First-principles data

Task: estimate the revPBE result for Ti2TaWN2 [P4mm, #99].
Answer: mean density of states in a window of roughly ±0.2 eV centred on EF 0.864 states/eV per atom

Task: estimate the DFT (PBEsol) result for TaMoN2 [P-6m2].
Answer: mean density of states in a window of roughly ±0.2 eV centred on EF 0.443 states/eV per atom, mean Fermi velocity ⟨vF⟩ 4.896 10⁵ m/s, Hill-averaged shear modulus GH 200.1 GPa, Hill-averaged Young's modulus 507.5 GPa, single-crystal elastic constant C11 638.9 GPa and single-crystal elastic constant C12 190.1 GPa

Q: What does DFT (PBEsol) give for LaIrSi3 [I4mm, #107]?
A: The mean density of states in a window of roughly ±0.2 eV centred on EF is 0.324 states/eV per atom, the directionally averaged bare plasma frequency is 3.946 eV, the in-plane Drude plasma frequency is 3.988 eV, the Drude plasma energy ħω_p along the c axis is 3.861 eV, the directionally averaged resistivity–mean free path product is 18.91 10⁻¹⁶ Ω m² and the (ρλ)_ab is 18.90 10⁻¹⁶ Ω m².

Task: estimate the r2SCAN meta-GGA result for LaCo2B2 [I4/mmm, #139] (under uniaxial strain of +3% in the [001] direction, other dimensions fixed).
Answer: mean density of states in a window of roughly ±0.2 eV centred on EF 0.427 states/eV per atom, directionally averaged bare plasma frequency 3.777 eV, in-plane Drude plasma frequency 3.610 eV, Drude plasma energy ħω_p along the c axis 4.092 eV, directionally averaged resistivity–mean free path product 14.70 10⁻¹⁶ Ω m² and (ρλ)_ab 15.90 10⁻¹⁶ Ω m²

Q: What does PBE+D3(BJ) give for CaSi2 [I4/mmm]?
A: The mean density of states in a window of roughly ±0.2 eV centred on EF is 0.401 states/eV per atom and the mean Fermi velocity ⟨vF⟩ is 6.795 10⁵ m/s.

Q: What does DFT (PBE) give for Ni2Al3 [P-3m1, #164] (constrained to the Pt2Al3 lattice)?
A: The mean density of states in a window of roughly ±0.2 eV centred on EF is 0.293 states/eV per atom.

Task: estimate the r2SCAN meta-GGA result for beta-CoGa (constrained to the CoAl lattice).
Answer: mean density of states in a window of roughly ±0.2 eV centred on EF 0.502 states/eV per atom, mean Fermi velocity ⟨vF⟩ 4.379 10⁵ m/s, near-EF spin polarization 50.26 %, Hill-averaged shear modulus GH 62.82 GPa, Hill-averaged Young's modulus 171.7 GPa and single-crystal elastic constant C11 236.3 GPa

Task: estimate the DFT (PBEsol) result for rock-salt SnP [Fm-3m].
Answer: mean density of states in a window of roughly ±0.2 eV centred on EF 0.316 states/eV per atom, mean Fermi velocity ⟨vF⟩ 14.04 10⁵ m/s, directionally averaged bare plasma frequency 8.916 eV and directionally averaged resistivity–mean free path product 8.856 10⁻¹⁶ Ω m²

Q: What does r2SCAN meta-GGA give for Heusler ZrPd2Al [Fm-3m]?
A: The mean density of states in a window of roughly ±0.2 eV centred on EF is 0.647 states/eV per atom and the mean Fermi velocity ⟨vF⟩ is 4.155 10⁵ m/s.

Q: What does DFT (PBEsol) give for V3HfCN3 [P4mm, #99]?
A: The mean density of states in a window of roughly ±0.2 eV centred on EF is 0.763 states/eV per atom, the Hill-averaged shear modulus GH is 165.3 GPa, the Hill-averaged Young's modulus is 415.9 GPa, the single-crystal elastic constant C11 is 535.8 GPa, the single-crystal elastic constant C12 is 235.1 GPa and the single-crystal elastic constant C13 is 129.6 GPa.

Task: estimate the DFT-LDA result for TiMo [Cmmm].
Answer: mean density of states in a window of roughly ±0.2 eV centred on EF 1.078 states/eV per atom and mean Fermi velocity ⟨vF⟩ 4.894 10⁵ m/s

Task: estimate the r2SCAN meta-GGA result for ε-hafnium dihydride [I4/mmm, #139].
Answer: mean density of states in a window of roughly ±0.2 eV centred on EF 0.152 states/eV per atom and mean Fermi velocity ⟨vF⟩ 5.460 10⁵ m/s

Task: estimate the DFT-LDA result for Ti2CO [R-3m, #166] (constrained to the Ti2CN lattice).
Answer: mean density of states in a window of roughly ±0.2 eV centred on EF 0.387 states/eV per atom and mean Fermi velocity ⟨vF⟩ 5.310 10⁵ m/s

Q: What does PBEsol+SOC give for L10 PtZn (at 5 GPa)?
A: The mean density of states in a window of roughly ±0.2 eV centred on EF is 0.213 states/eV per atom and the mean Fermi velocity ⟨vF⟩ is 11.03 10⁵ m/s.

Q: What does DFT (PBEsol) give for L21 TaNi2Ga?
A: The mean density of states in a window of roughly ±0.2 eV centred on EF is 0.545 states/eV per atom, the mean Fermi velocity ⟨vF⟩ is 3.641 10⁵ m/s, the Hill-averaged shear modulus GH is 45.48 GPa, the Hill-averaged Young's modulus is 127.4 GPa, the single-crystal elastic constant C11 is 233.8 GPa and the single-crystal elastic constant C12 is 204.8 GPa.

Task: estimate the r2SCAN meta-GGA result for face-centered cubic palladium (+2.25% biaxial strain parallel to (001), zero out-of-plane strain).
Answer: mean density of states in a window of roughly ±0.2 eV centred on EF 2.149 states/eV per atom, mean Fermi velocity ⟨vF⟩ 2.778 10⁵ m/s, directionally averaged bare plasma frequency 6.975 eV, in-plane Drude plasma frequency 6.980 eV, Drude plasma energy ħω_p along the c axis 6.966 eV and directionally averaged resistivity–mean free path product 4.612 10⁻¹⁶ Ω m²
When unstrained Pd (Fm-3m) is measured, the plasma energy is 5.67 eV (from infrared Drude fit, optical), the plasma energy is 5.46 eV (Drude fit by eye to infrared optical constants) and the plasma energy is 6.5 eV (crystalline, Drude range up to 0.16 eV, damping 0.16 eV, optical).

Task: estimate the DFT-LDA result for ScAg2Al [Fm-3m, #225] (constrained to the LiAg2Al lattice).
Answer: mean density of states in a window of roughly ±0.2 eV centred on EF 0.351 states/eV per atom and mean Fermi velocity ⟨vF⟩ 6.218 10⁵ m/s

Q: What does r2SCAN+SOC give for tetragonal YC2 [I4/mmm] (at 12 GPa)?
A: The mean density of states in a window of roughly ±0.2 eV centred on EF is 0.225 states/eV per atom and the mean Fermi velocity ⟨vF⟩ is 10.20 10⁵ m/s.

Q: What does optB88-vdW give for Ti2CN [P-6m2]?
A: The mean density of states in a window of roughly ±0.2 eV centred on EF is 0.378 states/eV per atom and the mean Fermi velocity ⟨vF⟩ is 4.275 10⁵ m/s.

Task: estimate the MS2 result for TaVC2 [P3m1, #156] (constrained to the TaSiC2 lattice).
Answer: mean density of states in a window of roughly ±0.2 eV centred on EF 0.676 states/eV per atom and mean Fermi velocity ⟨vF⟩ 3.578 10⁵ m/s

Q: What does r2SCAN meta-GGA give for LiMgPtSn [F-43m, #216]?
A: The mean density of states in a window of roughly ±0.2 eV centred on EF is 0.257 states/eV per atom and the mean Fermi velocity ⟨vF⟩ is 10.22 10⁵ m/s.

Task: estimate the revPBE result for LaRuSi3 [I4mm].
Answer: mean density of states in a window of roughly ±0.2 eV centred on EF 0.362 states/eV per atom

Q: What does DFT (PBEsol) give for ordered Sn0.5Ge0.5 [F-43m, #216] (remark: doubtful)?
A: The mean density of states in a window of roughly ±0.2 eV centred on EF is 0.045 states/eV per atom.

Q: What does DFT (PBEsol) give for fcc silver (shear strain of +3% between the [001] and [110] directions)?
A: The mean density of states in a window of roughly ±0.2 eV centred on EF is 0.262 states/eV per atom, the mean Fermi velocity ⟨vF⟩ is 14.12 10⁵ m/s, the directionally averaged bare plasma frequency is 9.194 eV, the directionally averaged resistivity–mean free path product is 8.370 10⁻¹⁶ Ω m² and the shear stress is 1.117 GPa.
When unstrained Ag (Fm-3m) is measured, the plasma energy is 9 eV (approximate, Drude plasma energy).

Q: What does DFT (PBE) give for rock salt niobium monocarbide (at 6 GPa)?
A: The mean density of states in a window of roughly ±0.2 eV centred on EF is 0.354 states/eV per atom, the mean Fermi velocity ⟨vF⟩ is 8.302 10⁵ m/s, the directionally averaged bare plasma frequency is 7.682 eV and the directionally averaged resistivity–mean free path product is 6.984 10⁻¹⁶ Ω m².

Q: What does DFT (PBEsol) give for ordered Zr0.5Hf0.5N [R-3m, #166] (constrained to the ZrTiN2 lattice)?
A: The mean density of states in a window of roughly ±0.2 eV centred on EF is 0.280 states/eV per atom, the mean Fermi velocity ⟨vF⟩ is 9.651 10⁵ m/s, the Hill-averaged shear modulus GH is 206.1 GPa, the Hill-averaged Young's modulus is 528.6 GPa, the single-crystal elastic constant C11 is 665.0 GPa and the single-crystal elastic constant C12 is 233.7 GPa.

Q: What does r2SCAN meta-GGA give for fluorite-type niobium dihydride [Fm-3m, #225] (uniaxial strain ε = -2.4% along [001])?
A: The mean density of states in a window of roughly ±0.2 eV centred on EF is 0.321 states/eV per atom, the mean Fermi velocity ⟨vF⟩ is 5.603 10⁵ m/s, the directionally averaged bare plasma frequency is 6.078 eV, the in-plane Drude plasma frequency is 6.249 eV, the Drude plasma energy ħω_p along the c axis is 5.721 eV and the directionally averaged resistivity–mean free path product is 8.134 10⁻¹⁶ Ω m².

Q: What does DFT-LDA give for L12 LuPd3?
A: The mean density of states in a window of roughly ±0.2 eV centred on EF is 0.630 states/eV per atom and the mean Fermi velocity ⟨vF⟩ is 3.926 10⁵ m/s.

Q: What does LDA+SOC give for MoAg [Pmma, #51]?
A: The mean density of states in a window of roughly ±0.2 eV centred on EF is 0.828 states/eV per atom and the mean Fermi velocity ⟨vF⟩ is 3.835 10⁵ m/s.

Task: estimate the DFT-LDA result for ZrHfC [R3m].
Answer: mean density of states in a window of roughly ±0.2 eV centred on EF 0.460 states/eV per atom and mean Fermi velocity ⟨vF⟩ 4.134 10⁵ m/s

Task: estimate the DFT (PBE) result for CaCuO2 [P4/mmm, #123] ((100)-plane biaxial strain: +1%).
Answer: mean density of states in a window of roughly ±0.2 eV centred on EF 0.176 states/eV per atom, mean Fermi velocity ⟨vF⟩ 6.681 10⁵ m/s, elastic strain energy 1.634 meV/atom and mean in-plane stress (negative in compression) 2.035 GPa

Q: What does r2SCAN meta-GGA give for CdI2-type palladium ditelluride ((0001)-plane biaxial strain: +2.4%)?
A: The mean density of states in a window of roughly ±0.2 eV centred on EF is 0.462 states/eV per atom, the mean Fermi velocity ⟨vF⟩ is 6.411 10⁵ m/s, the directionally averaged bare plasma frequency is 5.216 eV, the in-plane Drude plasma frequency is 5.412 eV, the Drude plasma energy ħω_p along the c axis is 4.802 eV and the directionally averaged resistivity–mean free path product is 14.73 10⁻¹⁶ Ω m².
Measurements on PdTe2 (P-3m1) find a plasma energy of 4.5 eV (roughly, in the basal plane, at a low temperature, from the optical conductivity's spectral weight, on a single crystal). Measurements on unstrained PdTe2 (P-3m1) find a plasma energy of 4.5 eV (in the basal plane, 10 K, infrared reflectivity).